Simulation summary

formula, symmetry, case, functional, bulk modulus B [GPa], experimental value
InScN2, "C2/m, no. 12", -, PET-MAD-S 1.6+D3(BJ) (machine-learned potential), 199, -
LiPtIn2, "Fm-3m, no. 225", -, PET-OMat-S (machine-learned potential), 84, -
GePbO2, "P4mm, no. 99", -, vdW-DF-cx, 49, -
Sn6N, "P-31c, no. 163", -, GFN1-xTB (tight binding), 191, -
V3NbC4, "Cmmm, no. 65", -, PET-OMat-S (machine-learned potential), 271, -
titanium monosilicide, "Cmmm, no. 65", -, GGA-PBEsol, 144, -
ReTcO6, "P4/mmm, no. 123", -, optB88-vdW, 230, -
GaB2N2P, "P3m1, no. 156", with the lattice vectors of AlB2N2P, MACE-MPA-0 (machine-learned potential), 221, -
YSc2N3, P-3m1, -, GGA-PBE, 181, -
Ga2AsSb, "Pmn2_1, no. 31", -, PET-OMat-S (machine-learned potential), 51, -
Mg2SnSiO6, R3, -, MACE-MPA-0 (machine-learned potential), 155, -
rocksalt tin(II) sulfide, "Fm-3m, no. 225", -, PET-MAD-S 1.6 (machine-learned potential), 56, SnS (Pnma): bulk modulus = 36.6 GPa (synchrotron powder XRD under pressure)